First-principles data

TbYSb₂ in P4/mmm, temperature: 1200 by PET-OMat, by classical dynamics → average coefficient of linear thermal expansion between 300 K and 1200 K from MD simulations using a universal machine-learning potential 11.7 10⁻⁶/K
Be₂Si₂C₃ in P4₂/nmc by r²SCAN → B0 209 GPa
Cd₈Sb₂Te₅ in C2/c by r2SCAN+rVV10 → atomic volume 33.1 Å^3/atom
BaPd₃Al₂ in P6/mmm by r²SCAN → D_calc 7.32 g/cm³, energy relative to competing phases 19 meV atom⁻¹, atomisation energy per atom 4.39 eV/atom, total density of states (TDOS) at EF 0.26 per eV per atom
Hf6Ga3Ge6SiTe2 in I-4m2 by r2SCAN+rVV10 → G 70 GPa, elastic modulus 173 GPa
MnSn₂O₅ in Cmcm, ion: Cu, by: interstitial, directions: 1 by HSE06 (on a learned potential's structures, which DFT didn't relax again where its forces were small, with any size correction from that potential's own relaxations, and in HSE06's lattice) → copper interstitial migration energy along the most favorable pathway (HSE06) 1.38 eV
Zr₃O₃N₂ in C2/c by r²SCAN → E_form -2.77 eV/atom
KXe34F in P-6m2, (10-12) surface by r2SCAN+rVV10 (remark: perhaps lowered by a distortion) → E_surf 0.07 J/m^2
HfZr₂S(111) in P4₂/n by r²SCAN → E_surf 1.52 J/m^2
PbSiC₂ in P3m1 by HSE06 with spin-orbit coupling → minimum direct gap minus fundamental gap from HSE06 with spin-orbit coupling 0.02 eV, Eg(HSE06) − Eg(HSE06+SOC) 0.04 eV
BaPaTaO₆ in Pna2₁ by r²SCAN → B0 105 GPa
BaZn2As2 in P-3m1 by r²SCAN → atomic volume 24.2 Å^3/atom [measured: BaZn2As2 (Pnma): volume = 23.19 Å³/atom (diffraction)]